With r²SCAN+rVV10, we obtain for LiTlMoF6 in P312 a formation energy of -2.65 eV/atom.
Calculations on Mg3Cd3S4Se2 in P4mm with r²SCAN+SOC (remark: doubtful: it includes the strain energy of another functional's geometry) yield a formation energy of -1.13 eV/atom.
With r²SCAN, we obtain for Cu2CdGeSeS3 in P1 a formation energy of -0.49 eV/atom.
With GGA-PBEsol, we obtain for orthorhombic Mo2NiB2 a formation energy of -0.55 eV/atom.
Calculations on rock-salt GaN in Fm-3m with PET-OMAD-S (machine-learned potential) yield a formation energy of -0.18 eV/atom. In experiments on GaN (P63mc), the formation enthalpy is -160 kJ/mol.
With PET-MAD-S 1.6 (machine-learned potential), we obtain for Al6P3AsSb2 in P3m1 a formation energy of -0.49 eV/atom.
With optB88-vdW, we obtain for Lu2Hf2O7 pyrochlore (remark: doubtful: it includes the strain energy of another functional's geometry) a formation energy of -3.84 eV/atom.
Calculations on K2Li4BiAs in Pmm2 with r²SCAN yield a formation energy of -0.65 eV/atom.
With HSE06, we obtain for LaRhNiZn in R3m a formation energy of -0.54 eV/atom.
With LAK, we obtain for SnPbGe2Si8 in P1 (remark: doubtful: it includes the strain energy of another functional's geometry) a formation energy of 0.15 eV/atom.
Calculations on VAl in P21/m with MS-B86bl yield a formation energy of -0.26 eV/atom.
Calculations on PdAg3 in I4/mmm with r²SCAN+SOC yield a formation energy of -0.07 eV/atom.
Calculations on Zn3CdS2Se2 in Cm with GGA-PBEsol yield a formation energy of -0.69 eV/atom.
With PET-OMat-S (machine-learned potential), we obtain for TiMoSi in P4/nmm a formation energy of -0.51 eV/atom.
Calculations on Pt2Cu5Ag in I4/mmm with PET-OMAD-S (machine-learned potential) yield a formation energy of -0.06 eV/atom.
With r²SCAN, we obtain for CaInVF6 in P312 a formation energy of -3.21 eV/atom.
With optB88-vdW, we obtain for Ti4MoWC4 in Pm a formation energy of -0.71 eV/atom.
Calculations on Ba2LaTaO6 in C2/m with mBEEF yield a formation energy of -3.39 eV/atom.
With PET-MAD-S 1.6+D3(BJ) (machine-learned potential), we obtain for Cu2TiF6 in P-31m a formation energy of -2.53 eV/atom.
Calculations on BaIrSiO6 in P312 with LAK (remark: doubtful: it includes the strain energy of another functional's geometry) yield a formation energy of -2.10 eV/atom.
With r²SCAN, we obtain for HgV2O6 in C2/m a formation energy of -2.05 eV/atom.
Calculations on ordered Cs0.5Rb0.5Te in Pmc21 with optB88-vdW yield a formation energy of -1.07 eV/atom.
Calculations on Ga6NP4As in P3m1 with GGA-PBEsol yield a formation energy of -0.28 eV/atom.
Calculations on RbCdCl3 in P63/mmc with HSE06 (remark: doubtful: it includes the strain energy of another functional's geometry) yield a formation energy of -1.59 eV/atom. Experiment gives RbCdCl3 (Pnma) a formation enthalpy of -856.3 kJ/mol (by solution calorimetry).
Calculations on SnGe9 in Imm2 with SCAN (remark: doubtful: it includes the strain energy of another functional's geometry) yield a formation energy of 0.02 eV/atom.
With r²SCAN, we obtain for CuGaGe in F-43m a formation energy of 0.03 eV/atom.
With r²SCAN, we obtain for RbPBr6 in C2/m a formation energy of -0.80 eV/atom.
With SevenNet-0 (machine-learned potential), we obtain for NbRe4 in I4/mmm a formation energy of -0.07 eV/atom.
Calculations on NaO3At in R3c with HSE06 yield a formation energy of -0.87 eV/atom.
With HSE06, we obtain for Mo4GaGe in P4/mmm (remark: doubtful: it includes the strain energy of another functional's geometry) a formation energy of -0.04 eV/atom.
With HSE06, we obtain for TiTaNb4N6 in P-6m2 a formation energy of -1.34 eV/atom.
Calculations on Na2AcLuSe4 in P2/m with MACE-MPA-0+D3(BJ) (machine-learned potential) yield a formation energy of -1.68 eV/atom.